[DFT (PBEsol)] HfTi3O8 (Cmmm, no. 65), uniaxially strained by +2% along [100]: reciprocal of the direction-averaged inverse hole effective mass = 3.779 m_0
[PET-OMAD-S (machine-learned potential)] CsAg4Se3 (P4/mmm) (remark: without LO-TO splitting): maximum zone-center phonon frequency (no LO-TO splitting) = 155 cm-1
[PET-OMAD-S (machine-learned potential)] Ag9InBi2 (P-6m2): arithmetic mean of the Voigt and Reuss shear moduli = 17.04 GPa, VRH-averaged elastic modulus E = 47.88 GPa, elastic modulus C11 = 109.9 GPa, elastic modulus C12 = 74.07 GPa, elastic modulus C13 = 64.85 GPa, elastic modulus C33 = 130.6 GPa
[PET-OMat-S (machine-learned potential)] Hf3SnO8 (Amm2, no. 38), uniaxially strained by +0.75% along [001]: mean atomic volume = 11.5 Å^3/atom
[PBE+U] AgMnMo2O8 (P2/c, no. 13): formation energy from the elements = -1.80 eV atom⁻¹
[r2SCAN+SOC] ThCN (C2/m) (remark: doubtful: it includes the strain energy of another functional's geometry): formation energy from the elements = -1.18 eV atom⁻¹
[DFT (PBEsol)] LiPd (P-6m2, no. 187): mean density of states in a window of roughly ±0.2 eV centred on EF = 0.331 states/eV per atom, average Fermi velocity = 7.409 10⁵ m/s
[DFT (PBEsol)] tetragonal perovskite KNbO3: mean atomic volume = 12.8 Å^3/atom [lab value: volume = 12.98 Å³/atom (diffraction)]